First-principles data

Q: What does DFT-PBE give for TiTaCo₂ in P4/mmm?
A: The K_0 is 205 GPa.

Q: What does DFT-PBE give for ReNi2Zn in Pmmm?
A: The K_0 is 198 GPa.

Task: estimate the DFT-PBEsol result for NaZn2 in P6/mmm.
Answer: K_0 38 GPa

Task: estimate the PET-OMAD-S (machine-learned potential) result for TaTiN₂ in P-6m2.
Answer: K_0 278 GPa

Task: estimate the SevenNet-l3i5 (machine-learned potential) result for Y₂ScAlO₆ in R-3.
Answer: K_0 141 GPa

Task: estimate the DFT-PBEsol result for TiSi₂C₃ in P3m1.
Answer: K_0 198 GPa

Q: What does DFT-PBEsol give for InNO₃ in R3m (same cell size and shape as AgNO₃)?
A: The K_0 is 34 GPa.

Q: What does DFT-PBEsol give for NaHgSb in P6₃/mmc?
A: The K_0 is 27 GPa.

Experimentally, ScAlO3 (Pnma) has a bulk modulus of 218 GPa (isothermal equation of state from diffraction to 5.2 GPa).
Task: estimate the rigid-ion Morse (force field) result for ScAlO₃ in R3c.
Answer: K_0 211 GPa

Task: estimate the SevenNet-0 (machine-learned potential) result for Ba₂TiPbO₆ in P4/mmm.
Answer: K_0 121 GPa

Q: What does PET-OMat-S (machine-learned potential) give for BaBSiH in P3m1?
A: The K_0 is 58 GPa.

Task: estimate the MACE-MPA-0 (machine-learned potential) result for SnSi4C in P3m1 (remark: doubtful: it relaxed to a cell whose proportions differ from the given one's by over 8%).
Answer: K_0 62 GPa

Q: What does SevenNet-l3i5 (machine-learned potential) give for YNbO4 in P21?
A: The K_0 is 138 GPa.

Task: estimate the PET-OMat-S (machine-learned potential) result for Cr₂SbCl in R-3m.
Answer: K_0 46 GPa

Task: estimate the GFN1-xTB (tight binding) result for Ti₄NbN₅ in C2/m.
Answer: K_0 237 GPa

Task: estimate the PET-OMat-S (machine-learned potential) result for Fe₁₃Mn₃ in P4/mmm.
Answer: K_0 150 GPa

Q: What does SevenNet-0 (machine-learned potential) give for VCr₂MoN₄ in Pmm2?
A: The K_0 is 346 GPa.

Task: estimate the DFT-PBEsol result for Mg₃CdSe₂Te₂ in Pmmm.
Answer: K_0 58 GPa

In the lab, Ge (diamond structure, Fd-3m) shows a bulk modulus of 77 GPa (single crystal).
Q: What does DFT (LDA) give for lonsdaleite Ge?
A: The K_0 is 73 GPa.

Q: What does DFT-PBE give for Cs2GeF6 in Fm-3m?
A: The K_0 is 15 GPa.

Task: estimate the PET-OMat-S (machine-learned potential) result for TmN in Fm-3m.
Answer: K_0 170 GPa

Task: estimate the MACE-MPA-0 (machine-learned potential) result for FeIrNi₂ in Pmm2.
Answer: K_0 232 GPa

Q: What does GFN1-xTB (tight binding) give for Al₃Ga₂P₄As in R3m?
A: The K_0 is 67 GPa.

Task: estimate the DFT-PBE result for B₂NP in R3m.
Answer: K_0 213 GPa